Calculated properties

HSE run on Tl₂Al₄Te₉ in P4/m finished: computed least direct gap = 1.76 eV
HSE run on Ag₂CO₃ in P1 finished: computed least direct gap = 1.94 eV
HSE run on RbBrF₄ in I4/mcm finished: computed least direct gap = 5.23 eV
HSE run on LiB3O5 in Cmc21 finished: computed least direct gap = 9.74 eV [observed: LiB3O5 (Pna21): optical gap 8.0 eV (single crystal, absorption edge at 155 nm)]
HSE run on MgCN2 in P63/mmc finished: computed least direct gap = 5.39 eV
r²SCAN+U run on LiMnWCl6 in P312 finished: computed least direct gap = 4.22 eV
GGA-PBE run on cubic SnO₂ in Pa3̄ finished: computed least direct gap = 0.66 eV [observed: SnO2 (rutile, P42/mnm): band gap 3.7 eV (0 K)]
r²SCAN run on LuMgBC2 in R3m finished: computed least direct gap = 1.89 eV
r²SCAN run on CsTaCl₆ in F4̄3m finished: computed least direct gap = 3.19 eV, computed band gap with spin-orbit coupling = 3.12 eV
r²SCANh run on KLiLu₂O₄ in Amm2 finished: computed least direct gap = 4.66 eV, density = 6.75 g/cm³
r²SCAN+U+rVV10 run on K₂NiMnCl₆ in P4/mbm finished: computed least direct gap = 2.46 eV
HSE run on wurtzite ZnTe in P6₃mc finished: computed least direct gap = 2.35 eV [observed: ZnTe (P63mc): band gap 2.3 eV (nanostructure, micro-photoluminescence of single nanowires at room temperature)]
HSE run on CsSbF₆ in F4̄3m finished: computed least direct gap = 8.18 eV, density = 2.91 g/cm³, energy above competing phases = 31 meV/atom
HSE run on Sr₂C₃ON₄(CO₃) in P1 finished: computed least direct gap = 3.56 eV
r²SCAN+rVV10 run on KPbNbTcO₆ in P4mm finished: computed least direct gap = 0.62 eV
HSEsol run on Cs2NaSbCl6 double perovskite in Fm-3m finished: computed least direct gap = 4.00 eV, computed band gap with spin-orbit coupling = 3.72 eV, density = 3.35 g/cm³, energy above competing phases = 5 meV/atom
r²SCAN+U run on Mg₄Ni₂PtO₈ in C2/m finished: computed least direct gap = 1.32 eV
HSE run on Mn₃Fe₂Se₆ in C2 finished: computed least direct gap = 1.55 eV
HSE run on CdI2-type FeBr₂ in P3̄m1 finished: computed least direct gap = 3.58 eV
HSE run on Rb₂AgInBr₆ in P2₁/c finished: computed least direct gap = 1.97 eV
HSE run on Bi₂TaO₅F in Cm finished: computed least direct gap = 4.36 eV, density = 9.23 g/cm³, energy above competing phases = 18 meV/atom
r²SCAN run on Ca₃IrO₆ in R3̄c finished: computed least direct gap = 1.04 eV
HSE run on NaTl2LuF6 in I4/m finished: computed least direct gap = 5.65 eV, computed band gap with spin-orbit coupling = 5.44 eV, density = 6.85 g/cm³, energy above competing phases = -7 meV/atom
HSE run on LiAlTe₃ in Cc finished: computed least direct gap = 1.76 eV